First-principles data

| Crystal | Space group | Case | Theory | Remark | Result | expt. |
|---|---|---|---|---|---|---|
| IrNiGeSi | Pmc21 | - | GGA-PBEsol | without LO-TO splitting | highest zone-center phonon frequency 399 cm⁻¹ | - |
| 15R-SiC | R3m | -1.6% uniaxial strain along [11-20] | HSE | without LO-TO splitting | highest zone-center phonon frequency 966 cm⁻¹ | unstrained SiC (15R, R3m): highest zone-centre phonon = 965 cm⁻¹ (Raman) |
| C₄Sn₃Ti | #160 | - | PET-OMat-S (machine-learned potential) | - | lowest optical phonon at the zone centre (negative if imaginary) 68.69 cm⁻¹ | - |
| AgAu₄Zr | #216 | - | EAM (force field) | - | longitudinal speed of sound in a polycrystal 3.464 km/s; transverse speed of sound in a polycrystal 1.424 km/s; elastic Debye temperature 180.7 K | - |
| At₄BeZn | #5 | - | r2SCAN+rVV10 | - | theoretical band gap 2.8 eV | - |
| ordered CuScS₀.₅Te₁.₅ | #5 | - | MACE-MPA-0 (machine-learned potential) | - | volume 24 Å³ per atom | - |
| Al₂Cu₃Ni₂ | #12 | - | r²SCAN | - | mean distance from Ni to its 13 nearest neighbours 2.611 Å | - |
| Ag₂KPS₄ | #121 | - | CAM-B3LYP+SOC | - | volume 24 Å³ per atom | volume = 22.56 Å³/atom (diffraction) |
| Be₃Se₃TeZn | #6 | - | WC | - | hole mass (harmonic mean over directions) 0.335 m_e | - |
| BeHSbSr | #156 | - | GGA-PBEsol | - | elastic Debye temperature 365.8 K | - |
| AsCu₃Se₂Te₂ | #5 | +1% uniaxial strain along [001] | r²SCAN | - | density of states within about 0.2 eV of the Fermi level 0.297 states/eV per atom; energy relative to the unstrained cell 0.320 meV/atom; uniaxial stress, positive in tension 0.433 GPa | - |
| delafossite YCuO2 | R-3m | +1.6% biaxial strain in the (0001) plane | GGA-PBEsol | - | volume 15 Å³ per atom | - |
| C₃Mo₄V₂ | #157 | - | mBEEF | - | density of states within about 0.2 eV of the Fermi level 0.472 states/eV per atom | - |
| Sc2SiGeS6 | R3 | - | r2SCAN+D3(BJ) | - | hole mass (harmonic mean over directions) 3.990 m_e | - |
| Cl₆Cs₂CuPd | #139 | - | r²SCAN | - | volume 26 Å³ per atom | - |
| MoN2 | P-6m2 | - | GGA-PBEsol | - | theoretical smallest direct gap 1.329 eV | - |
| Au₃In | #221 | - | r²SCAN | without LO-TO splitting | highest zone-center phonon frequency 130 cm⁻¹ | - |
| ordered GaP₀.₂₅As₀.₅Sb₀.₂₅ | #25 | - | GGA-PBEsol | - | volume 23 Å³ per atom | - |
| CuIn₂Pt₃ | #164 | - | HSE | - | volume 17 Å³ per atom | - |
| Cl₅F₃Pd₂ | #8 | -1.2% biaxial strain in the (001) plane | HSE | - | theoretical band gap 1.3 eV | - |
| NiAs-type CuSn | - | - | GGA-PBEsol | - | lowest optical phonon at the zone centre (negative if imaginary) 115.8 cm⁻¹ | - |
| Cu2O3 | Fdd2 | - | GGA-PBEsol | - | bulk modulus 109 GPa | - |
| Al₂GaLu₂N₅ | #166 | -3.6% uniaxial strain along [1-100] | GGA-PBEsol | - | energy relative to the unstrained cell 13.90 meV/atom; uniaxial stress, positive in tension -12.29 GPa | - |
| SrAuBi | F-43m | - | r²SCAN | - | density of states within about 0.4 eV of the Fermi level 0.122 states/eV per atom | - |
| MgCu2GeSeTe3 | Cm | on the lattice of MgCu2SiSeTe3 | r²SCAN | - | lowest optical phonon at the zone centre (negative if imaginary) 48.13 cm⁻¹ | - |
| BaF₅Y | #123 | - | RPA@r2SCAN | - | formation energy -4.3 eV per atom | - |
| Ag₂AlTi | #63 | - | PET-OMat-S (machine-learned potential) | - | shear modulus (Hill average) 40.87 GPa; Young's modulus (Hill average) 108.5 GPa; highest zone-centre vibration of the computed cell 274.4 cm⁻¹; Poisson's ratio (Hill average) 0.327; longitudinal speed of sound in a polycrystal 4.721 km/s; transverse speed of sound in a polycrystal 2.395 km/s | - |
| Mg₅P₄Sr | #164 | - | SG4 | - | bulk modulus 62 GPa | - |
| ordered MoGe₀.₅Si₁.₅ | #99 | - | r²SCAN | - | resistivity at 300 K 18 μΩ cm | - |
| GeHfO₈Pb₂ | #35 | - | GGA-PBEsol | without LO-TO splitting | highest zone-center phonon frequency 732 cm⁻¹ | - |
| HfSn3Zr4N2 | Fmmm | - | rev-vdW-DF2 | - | theoretical band gap 0.0 eV | - |
| Ag₃NbS₄ | #215 | - | vdW-DF | without LO-TO splitting | highest zone-center phonon frequency 357 cm⁻¹ | - |